Computed values

Ac5BaSb2TeS3 (P4/mmm), spin polarisation off | r2SCAN+rVV10 | computed band gap 0.00 eV
SnW13V3As (P4mm) | DFT-r2SCAN (remark: the magnetic order is undecided) | largest atomic moment 1.54 μB | magnetisation 0.00 T | size of the spin polarisation at Fermi level 0.00 % | lead of parallel spins over the best other order -1 meV per magnetic atom
Al2La9BaN8 (P4mm) | DFT-PBEsol | volume 19.9 Å³ per atom
GaZn2SbN4 (Pmn2_1) | DFT-HSE06 | computed least direct gap 1.76 eV
Sn12Cd6Mg6P23I (P1) | HSEsol | density 4.25 g/cm³
TaCu2AgTe2S2 (P2) | DD-r2SCANH with spin-orbit coupling | computed band gap 2.23 eV
BiPt63 (Fm-3m) | DFT-r2SCAN | energy of formation 0.01 eV per atom
Ag2BeSiO4 (Pc) | DFT-HSE06 | computed least direct gap 2.82 eV | computed band gap with spin-orbit coupling 2.57 eV
GdSeI (Pmmn) | r2SCAN+rVV10 | volume 35.9 Å³ per atom
PdRaSi (P2_1/c) | DFT-r2SCAN | density 7.28 g/cm³ | energy above competing phases 32 meV/atom | cohesive energy 4.07 eV/atom | states at Fermi level 0.39 per eV per atom
CuNiGe2 (Pmma) | DFT-r2SCAN | bulk modulus 129 GPa
AlCo8 (I4/mmm) | DFT-r2SCAN | shear modulus 92 GPa | Young's modulus 239 GPa
BeZrHfGe3Se (Cmcm) | DFT-r2SCAN | density 7.77 g/cm³ | energy above competing phases 284 meV/atom | cohesive energy 4.76 eV/atom | states at Fermi level 0.23 per eV per atom
GaGd (Cmcm) | DFT-r2SCAN | largest atomic moment 7.24 μB | magnetisation 1.82 T | size of the spin polarisation at Fermi level 14 % | lead of parallel spins over the best other order 6 meV per magnetic atom [lab value: ordered moment 6.7 μB (for Gd, give or take 0.4, at 3.6 K, by neutron diffraction, on a powder)]
GaZnCdLiO4 (Pc) | DFT-r2SCAN | shear modulus 37 GPa | Young's modulus 99 GPa
Hf4In2C3Bi2 (P-3m1) | r2SCAN+rVV10 | net moment 0.00 μB per atom
BeBaO2 (Cmce) | r2SCAN+rVV10 | shear modulus 39 GPa | Young's modulus 104 GPa
Mn3Fe2 (R-3m) | DFT-r2SCAN (remark: the magnetic order is undecided) | largest atomic moment 3.60 μB | magnetisation 0.00 T | size of the spin polarisation at Fermi level 0.00 % | lead of parallel spins over the best other order -49 meV per magnetic atom
LiIn2AlSb2Te2 (P-4m2) | r2SCAN+rVV10 | net moment 0.00 μB per atom
Nd2SmPa3O12 (Fddd) | DFT-r2SCAN | bulk modulus 205 GPa
Sn2RhNa (I-42d) | DFT-r2SCAN | net moment 0.00 μB per atom
Cs3KLi2(PO4)2 (P1) | DFT-HSE06 | computed least direct gap 6.52 eV
Zr6GeTa2O18 (C2/c) | DFT-r2SCAN | bulk modulus 170 GPa
InZnAgSe3 (Cm), Br dopant on a Se site | the study of a defect (r2SCAN+rVV10, against HSE06's band edges) | defect's formation energy in mid-gap, under the growth that favours it 0.52 eV
K2H2C(CO3) (P-1) | r2SCAN+rVV10 | volume 13.3 Å³ per atom
ThTeF2 (P4/nmm) | r2SCAN+rVV10 | density 7.72 g/cm³ | energy above competing phases 60 meV/atom | cohesive energy 5.93 eV/atom
Be2Si2SbAs3 (Pc) | DFT-r2SCAN | net moment 0.00 μB per atom
WGe (P4/nmm) | DFT-r2SCAN | bulk modulus 215 GPa
NaLi5Cu4Be5Sn4SiS20 (I-4), (121) surface | DFT-r2SCAN (remark: may be polar) | surface energy 0.50 J/m²
Sr3Ag5 (R-3m) | r2SCAN+rVV10 | density 5.85 g/cm³ | energy above competing phases 38 meV/atom | cohesive energy 2.93 eV/atom | states at Fermi level 0.39 per eV per atom
PbSr3Se4 (Pm-3m) | r2SCAN+rVV10 | volume 30.0 Å³ per atom
GaCsH3 (P-3m1) | DFT-r2SCAN | energy above competing phases 32 meV/atom